DFT results

- PbSnPBi [R3m]: PET-MAD-S 1.6+D3(BJ) (machine-learned potential) elastic stiffness constant C11 44.71 GPa, elastic stiffness constant C12 18.08 GPa, elastic stiffness constant C13 12.38 GPa, elastic stiffness constant C33 20.20 GPa, elastic stiffness constant C44 -1.82 GPa
- NiCo3RuSi10 [Cm], at a pressure of 4 GPa: r2SCAN volumetric mass density 5.353 g/cm^3, volume change -2.031 %
- BaSrRu2O6 [P4/mmm], -1.5% biaxial strain in the (100) plane, other dimensions held: PBEsol average distance from each atom to its closest neighbor 2.106 Å, shortest Sr–X distance (X in the first shell) 2.692 Å, distance from strontium to the furthest atom in its first coordination sphere 2.775 Å
- WS3 [Pm-3m]: PET-OMAD-S (machine-learned potential) bulk modulus 101 GPa
- Ni3PdGe2Si2 [Pm], under biaxial strain of -1% in the (001) plane: MACE-MPA-0 (machine-learned potential) cell volume per atom 13 Å³ per atom
- BaPbFeBiO6 [F-43m], spins alternating (001) planes: PBE total magnetic moment per atom 0.0 Bohr magnetons per atom
- ZrWC2 [P-6m2]: PBEsol unit-cell edge length a 3.034 Å, cell parameter along the c axis 5.776 Å, volumetric mass density 10.79 g/cm^3, average distance from each atom to its closest neighbor 2.231 Å, shortest Zr–X distance (X in the first shell) 2.356 Å, distance from zirconium to the furthest atom in its first coordination sphere 2.356 Å
- Sn2NiCo [Pmm2]: PBE total magnetic moment per atom 0.1 Bohr magnetons per atom
- rocksalt AgCl, at a pressure of 2 GPa: PBEsol directional harmonic mean hole mass ⟨1/m_h*⟩⁻¹ 0.604 m0
- Mg2AsCl [P3m1], -1.2% biaxial strain in the (0001) plane: PBE+D3(BJ) (remark: without LO-TO splitting) highest Γ-point phonon frequency 353 cm^-1
- CoRuSi4 [P4/mmm]: PBE unit-cell edge length a 3.739 Å, cell parameter along the c axis 5.968 Å, volumetric mass density 5.421 g/cm^3, average distance from each atom to its closest neighbor 2.336 Å
- Cu5Ni5La2 [Amm2], under biaxial strain of -3% in the (001) plane: PBE distance from nickel to the furthest atom in its first coordination sphere 3.092 Å, strain perpendicular to the (001) plane 3.189 %
- AgZr2 [I4/mmm]: AM05 DOS within ~0.2 eV of E_F 0.612 states/eV per atom, mean carrier speed at the Fermi energy 4.189 10⁵ m/s
- HfTi3O8 [P-4m2]: PBE cell volume per atom 12 Å³ per atom
- Y2BeAs2Te [P-6m2]: PW91 cell volume per atom 30 Å³ per atom
- Ni2Pt [I4/mmm], in the unit cell of FeNi2: PBEsol lowest ω_opt(Γ) (< 0 if imaginary) 168.0 cm^-1
- Sn4AuGd2 [P-4m2], under uniaxial strain of -1.2% in the [100] direction: PBEsol total magnetic moment per atom 2.0 Bohr magnetons per atom
- C15 LaNi2 [Fd-3m], +1.5% biaxial strain in the (111) plane, other dimensions held: MACE-MPA-0 (machine-learned potential) lowest ω_opt(Γ) (< 0 if imaginary) 85.05 cm^-1
- PbSn4GeSe6 [C2/m]: PET-OMAD-S (machine-learned potential) (remark: without LO-TO splitting) highest Γ-point phonon frequency 159 cm^-1
- SnGe7 [P3m1]: PBEsol formation enthalpy 0.0 eV per atom
- Ruddlesden-Popper SnBa2O4 [I4/mmm], under biaxial strain of -1.5% in the (110) plane: LAK calculated direct gap E_g,dir 4.347 eV
- Al6Rh2NiRu3 [Cmmm]: LDA DOS within ~0.4 eV of E_F 0.432 states/eV per atom
- BiSbGa2Te6, freestanding sheet: HSE06@PBE calculated direct gap E_g,dir 1.043 eV
- CaZnSn2 [P4/mmm]: PBEsol+D3(BJ) (remark: doubtful) mean carrier speed at the Fermi energy 6.648 10⁵ m/s
- ZrHfSi2 [Pmmn]: r2SCAN (remark: doubtful: it includes the strain energy of another functional's geometry) formation enthalpy -0.5 eV per atom
- Sc2Ge2Te5 [P-3m1]: LDA cell volume per atom 27 Å³ per atom
- ordered Ga0.75Al0.25P [Pmm2], under uniaxial strain of -3% in the [001] direction: GFN1-xTB (tight binding) ΔE vs. the undeformed cell 4.232 meV per atom, stress along the uniaxial loading direction (positive for tension) -1.996 GPa
- InZnScO4 [R3m], under biaxial strain of +2% in the (0001) plane: MACE-MPA-0+D3(BJ) (machine-learned potential) ΔE vs. the undeformed cell 8.715 meV per atom, average in-plane stress (tensile positive) 5.207 GPa
- VNbTaC2 [R3m]: PBE calculated E_gap 0.0 eV
- rutile NiF2 [P42/mnm]: PBE+U cell volume per atom 11 Å³ per atom [experiment: volume 11.11 Å³/atom (diffraction)]
- TiSiC2 [P63mc]: PBE unit-cell edge length a 3.237 Å, cell parameter along the c axis 10.41 Å, volumetric mass density 3.514 g/cm^3, average distance from each atom to its closest neighbor 1.925 Å, shortest Ti–X distance (X in the first shell) 1.984 Å, distance from titanium to the furthest atom in its first coordination sphere 2.122 Å
- ReMoS4, freestanding sheet, +0.8% in-plane biaxial strain: CHGNet 0.3.0 (machine-learned potential) ΔE vs. the undeformed cell 1.481 meV per atom, avg. in-plane σ_2D (tension > 0) 1.009 N/m